Computed values

Q: What does r2SCAN+D3(BJ) give for InScSeTe2 (R3m)?
A: The atomic volume is 28.7 Å³ per atom.

Q: What does PET-OMat-S+D3(BJ) (machine-learned potential) give for As2S3 (diarsenic trisulfide) (Pnma)?
A: The atomic volume is 21.0 Å³ per atom.
Experimentally, As2S3 (P21/c) has a volume of 23.14 Å³/atom (diffraction).

Task: estimate the MACE-MPA-0 (machine-learned potential) result for RuIr3O8 (Immm).
Answer: atomic volume 11.1 Å³ per atom

Q: What does PET-OMat-S (machine-learned potential) give for GaZnCuIr (I-4m2) (+2.4% biaxial strain in the (001) plane)?
A: The atomic volume is 13.9 Å³ per atom.

Q: What does GGA-PBEsol give for AlYB2O6 (R-3)?
A: The atomic volume is 9.7 Å³ per atom.

Q: What does PET-OMat-S (machine-learned potential) give for CsRb3Cu2Sn2 (Pm) (+1% biaxial strain in the (010) plane)?
A: The atomic volume is 41.9 Å³ per atom.

Q: What does r²SCAN give for Cr3Ni (Pm-3n) (-1% biaxial strain in the (001) plane)?
A: The atomic volume is 10.9 Å³ per atom.

Task: estimate the r²SCAN result for Pd2AsTe3 (P-3m1).
Answer: atomic volume 23.5 Å³ per atom

Q: What does GGA-PBEsol give for C14 Laves phase Cr2Ti (-0.75% biaxial strain in the (10-10) plane)?
A: The atomic volume is 12.9 Å³ per atom.
Experiment gives unstrained Cr2Ti (P63/mmc) a volume of 14.05 Å³/atom (diffraction).

Task: estimate the r²SCAN result for Ag2Cu3Ru4 (Imm2).
Answer: atomic volume 13.7 Å³ per atom

Q: What does SevenNet-l3i5 (machine-learned potential) give for NiIn2SnO6 (R3)?
A: The atomic volume is 12.4 Å³ per atom.

Task: estimate the LDA result for cubic monocalcium silicate perovskite (Pm-3m) (at 6 GPa).
Answer: atomic volume 8.6 Å³ per atom
Experiment gives CaSiO3 (P-1) at ambient pressure a volume of 13.26 Å³/atom (diffraction).